Simulation summary

cubic rubidium lead sulfide Rb₂Pb₂S₃ (I2₁3, no. 199); r²SCAN+rVV10; calculated band gap 1.75 eV
BiAl(BO3)2 (R-3); hybrid DFT (HSE06); calculated band gap 5.60 eV
SnGe7Te8 (Fm-3m); hybrid DFT (HSE06); calculated band gap 0.00 eV
cubic potassium aluminum oxide KAlO₂ (Fd-3m, no. 227); GW (G0W0 from r²SCAN); calculated band gap 6.06 eV
Sc4SiN3 (P21/m), no spin; hybrid DFT (HSE06); calculated band gap 0.00 eV
orthorhombic La₂Te₂S (Pnma, no. 62); hybrid DFT (HSE06); calculated band gap 0.71 eV
ilmenite TiNiO₃; DFT (r2SCAN); calculated band gap 2.36 eV
α-RbN₃; DD-RSH-CAM with spin-orbit coupling; calculated band gap 7.92 eV
Si2BP (I-42d); r²SCANh; calculated band gap 1.00 eV
Al3O3N (R-3m); hybrid DFT (HSE06); calculated band gap 5.86 eV
orthorhombic cesium copper bromide CsCu₂Br₃ (Cmcm, no. 63); hybrid DFT (HSE06); calculated band gap 3.09 eV [experiment: optical gap 3.89 eV (powder, photoluminescence excitation peak at room temperature)]
triclinic Rb₂Sb₂Te₅ (P-1, no. 2); hybrid DFT (HSE06); calculated band gap 0.74 eV
tetragonal zinc beryllium oxide ZnBeO₂ (I-42d, no. 122); hybrid DFT (HSE06); calculated band gap 4.62 eV
tetragonal cesium indium iodide Cs₄InI₅ (P4, no. 75); r²SCAN+rVV10; calculated band gap 3.03 eV
orthorhombic La₅Pt₆ intermetallic (Cmmm, no. 65); DFT (r2SCAN); calculated band gap 0.00 eV
orthorhombic BeSiN₂; hybrid DFT (HSE06); calculated band gap 6.50 eV
orthorhombic barium titanium oxide Ba₃Ti₂O₇ (Fmm2, no. 42); DD-r²SCANH with spin-orbit coupling; calculated band gap 4.55 eV
calcite-type AlBO3 (R-3c); GW (G0W0 from r²SCAN); calculated band gap 9.45 eV
chalcopyrite SnBeN₂; hybrid DFT (HSE06); calculated band gap 2.45 eV
K2NaH2IO6·4H2O (P-1); hybrid DFT (HSE06); calculated band gap 4.70 eV
rhombohedral PbTiB₂O₆ (R-3, no. 148); hybrid DFT (HSE06); calculated band gap 3.93 eV
orthorhombic strontium calcium silicide SrCaSi (Pnma, no. 62), start: r²SCAN; GW (G0W0 from r²SCAN); calculated band gap 1.01 eV
VCo2Pd (R-3m); DFT (r2SCAN); calculated band gap 0.00 eV
Ge2Se3 (P21/c); hybrid DFT (HSE06); calculated band gap 1.16 eV [experiment: Ge2Se3 (amorphous): optical gap 1.8 eV]